Computed values

| formula | symmetry | measured | method | result |
|---|---|---|---|---|
| BiGaTeO$_6$ | #163 | BiGaTeO6 (P312): band gap 3.49 eV (298 K, UV-vis diffuse reflectance) | HSE | theoretical smallest valence-to-conduction band separation at the same k-point 4.02 eV; theoretical electronic band gap E$_g$ with SOC included 3.11 eV; ρ$_{calc}$ 7.23 g/cm³; decomposition energy (negative if stable) -35 meV/atom |
| SnSbSe$_2$S$_2$ | #164 | - | r2SCAN+rVV10 | elastic shear modulus 18 GPa; Young modulus 45 GPa |
| YPaO$_4$ | #12 | - | r²SCAN | ρ$_{calc}$ 8.22 g/cm³; decomposition energy (negative if stable) 14 meV/atom; E$_{coh}$ 7.65 eV/atom |
| Y$_2$FeIr$_5$B$_2$ | #127 | - | r²SCAN | atomic volume 14 Å³ per atom |
| NaTi$_2$TaN$_4$ | #194 | - | r²SCAN | ρ$_{calc}$ 7.02 g/cm³; decomposition energy (negative if stable) 40 meV/atom; E$_{coh}$ 6.18 eV/atom; total DOS at the Fermi energy 0.02 per eV per atom |
| Ba$_2$PdGe | #11 | - | r²SCAN | atomic volume 32 Å³ per atom |
| Hf$_2$Si$_3$As | #63 | - | r²SCAN | atomic volume 17 Å³ per atom |
| CuTi4S8 | F-43m | - | r²SCAN | atomic volume 19 Å³ per atom |